Calculated properties

Q: What does r2SCAN give for Al2LuSi2 (P-3m1)?
A: The atomic volume is 19.2 A^3/atom.

Task: estimate the r2SCAN+rVV10 result for AlBaGe (P-6m2).
Answer: atomic volume 28.1 A^3/atom

Task: estimate the r2SCAN+rVV10 result for BaHgIn3 (I4mm).
Answer: atomic volume 28.8 A^3/atom

Task: estimate the r2SCAN+rVV10 result for ZrPdBi (F-43m).
Answer: atomic volume 22.7 A^3/atom

Q: What does r2SCAN give for InSn (R-3m)?
A: The atomic volume is 26.9 A^3/atom.

Q: What does r2SCAN+rVV10 give for Zr2ONCl2 (R3m)?
A: The atomic volume is 17.3 A^3/atom.

Q: What does r2SCAN give for B2O8Si2Sr (Pnma) (no spin)?
A: The atomic volume is 11.1 A^3/atom.
Measurements on B2O8Si2Sr (Pnma) find a volume of 11.08 Å³/atom (diffraction).

Task: estimate the r2SCAN+D4 result for gallium arsenide (P6_222).
Answer: atomic volume 20.4 A^3/atom
Experiment gives GaAs (F-43m) a volume of 22.59 Å³/atom (diffraction).

Task: estimate the r2SCAN+rVV10 result for BaH4MgRh2 (P4/mmm).
Answer: atomic volume 11.8 A^3/atom

Task: estimate the r2SCAN+rVV10 result for S3SiSr (Cmce).
Answer: atomic volume 25.6 A^3/atom

Task: estimate the r2SCAN+rVV10 result for KBi2 (Fd-3m).
Answer: atomic volume 35.2 A^3/atom

Task: estimate the r2SCAN result for BaH3Na (R-3c).
Answer: atomic volume 15.8 A^3/atom

Task: estimate the r2SCAN+rVV10 result for GaH5Sr (Pnma).
Answer: atomic volume 12.3 A^3/atom

Task: estimate the r2SCAN+rVV10 result for As2BK2Li (Pmmn).
Answer: atomic volume 22.6 A^3/atom

Q: What does PBEsol give for NiPdSr4 (Pmc2_1)?
A: The atomic volume is 34.5 A^3/atom.

Q: What does r2SCAN give for IMoS (F-43m)?
A: The atomic volume is 23.9 A^3/atom.